| Formula | Symmetry | System | Theory | Remark | Result | experimental value |
|---|---|---|---|---|---|---|
| cubic trinickel aluminide | Pm-3m, no. 221 | lattice parameters set to Ni3Sb values | PBEsol | - | density of states within about 0.2 eV of the Fermi level 0.981 states/eV per atom; mean Fermi velocity 2.235 10⁵ m/s; spin polarisation near the Fermi level -50.51 %; largest spin moment on one atom 0.264 μB | unstrained Ni3Al (cubic Cu3Au type (L1_2), Pm-3m): ordered moment 0.075 μB (for Ni, magnetisation) |
| monoclinic Co2CdO3 | C2/m, no. 12 | biaxial ε∥ = +2%, (001) plane | PBE | - | magnetic moment 0.0 μB/atom | - |
| tetragonal bismuth orthoarsenate | I-4, no. 82 | 1 GPa | PBEsol | doubtful | lattice constant a 5.801 Å; lattice constant c 7.332 Å; density 4.683 g/cm³; change in volume -12.84 % | BiAsO4 (monoclinic, P21/c) at ambient pressure: density 7.14 g/cm³ (298 K) |
| tetragonal BST 50/50 | P4mm, no. 99 | - | PBE0 | - | computed band gap 4.1 eV | BaSrTi2O6 (alloy, Pm-3m): band gap 3.46 eV (film, optical absorption edge) |
| trigonal VSi3C4 | P3m1, no. 156 | - | PET-OMat-S (machine-learned potential) | - | shear modulus (Hill average) 117.2 GPa; Young's modulus (Hill average) 294.1 GPa; elastic constant C11 403.6 GPa; elastic constant C12 109.2 GPa; elastic constant C13 84.66 GPa; elastic constant C33 435.2 GPa | - |
| iron monoselenide | - | sheet, +3% in-plane biaxial strain | PBE | doubtful | lowest optical phonon at the zone centre (negative if imaginary) 147.0 cm⁻¹ | - |
| rhombohedral Ti8C5 | R-3m, no. 166 | biaxial ε∥ = -2.25%, (0001) plane | GFN1-xTB (tight binding) | - | energy relative to the unstrained cell 13.57 meV/atom; mean in-plane stress, positive in tension -8.767 GPa | - |
| monoclinic B2NAs | C2/m, no. 12 | biaxial ε∥ = -2%, (001) plane | rVV10 | doubtful | density of states within about 0.2 eV of the Fermi level 0.120 states/eV per atom | - |